Computed values

TiPt3S3Te4Se (Cm), +1.6% biaxial strain in the (100) plane by rev-vdW-DF2 → calculated energy gap 0.00 eV
orthorhombic YTiAu₆ (Pmm2, No. 25) by HSE → calculated energy gap 0.00 eV
cubic YB₆ (Pm-3m, No. 221), +2% biaxial strain parallel to (110) by HSE12s → calculated energy gap 0.00 eV
scheelite SrWO₄ (I4₁/a, No. 88) by DD-RSH-CAM → calculated energy gap 7.78 eV
cubic Mo₃Mg (Pm-3n, No. 223) by GGA-PBEsol → calculated energy gap 0.00 eV
rhombohedral Co₄NiCu₃ (R-3m, No. 166), +1% biaxial strain parallel to (10-10) by GGA-PBEsol → calculated energy gap 0.00 eV
monoclinic C₆H₇N₃O₃ (P2₁/c, No. 14), +1.6% biaxial strain parallel to (001) by HSE06+D3(BJ) → calculated energy gap 4.20 eV
KAgO2 (Pmmm), -2% biaxial strain in the (001) plane by HSE12 → calculated energy gap 2.89 eV
tetragonal FeIn₂S₄ (I-4, No. 82), -1.5% biaxial strain parallel to (110) by vdW-DF2 → calculated energy gap 0.00 eV; vs lab value: unstrained FeIn2S4 (alloy, Fd-3m): band gap = 1.38 eV (300 K, optical transmission)
tetragonal BaPbAg₂Te₂F₂ (P4mm, No. 99) by GW (G₀W₀@PBEsol) → calculated energy gap 1.56 eV
tetragonal YO₂ (P4₂/mnm, No. 136) by TPSS → calculated energy gap 0.00 eV
cubic TaZn₇ (Fm-3m, No. 225), +3% uniaxial deformation along [111] by HSEsol → calculated energy gap 0.00 eV
tetragonal Cs₂MnF₅ (P4/mmm, No. 123) by HSE (remark: not the ground state) → calculated energy gap 3.22 eV
orthorhombic Pt₂GeSn (Pmmn, No. 59) by HSE → calculated energy gap 0.00 eV
trigonal KFeAlH₆ (P312, No. 149), using the KOsAlH₆ cell parameters by GW (G₀W₀@r2SCAN) → calculated energy gap 2.63 eV
Ta3Ti3Ir2 (R32), on the lattice of Zr3Ti3Ir2 by HSE → calculated energy gap 0.00 eV
tetragonal Cu₃AgIn₅ (I-4m2, No. 119) by BEEF-vdW → calculated energy gap 0.00 eV
ferroelectric LiTaO₃ (R3c, No. 161) by HSE → calculated energy gap 5.31 eV; vs lab value: band gap = 4.6 eV
monoclinic Cd₂HgZnS₄ (Pm, No. 6), +3% biaxial strain parallel to (001) by HSE06@PBE → calculated energy gap 1.53 eV
hexagonal MgAu₂Ga (P6₃/mmc, No. 194), +0.5% biaxial strain parallel to (11-20) by r²SCAN → calculated energy gap 0.00 eV
rhombohedral SrAu₃ (R-3m, No. 166) by HSE → calculated energy gap 0.00 eV
rhombohedral Ba₂BiTaO₆ (R-3, No. 148) by GGA-PBEsol → calculated energy gap 2.39 eV; vs lab value: Ba2BiTaO6 (R-3): band gap = 3.2 eV (film, 40 nm, optical absorption)
kesterite Cu₂ZnSnSe₄ (I-4, No. 82), (110)-plane biaxial strain: +2.25%, cell clamped out of plane by GGA-PBEsol → calculated energy gap 0.00 eV; vs lab value: unstrained Cu2ZnSnSe4 (tetragonal (kesterite or stannite), I-4): band gap = 0.95 eV (300 K, spectroscopic ellipsometry)
orthorhombic Nb₂PtAg₃ (Pmm2, No. 25) by GGA-PBEsol → calculated energy gap 0.00 eV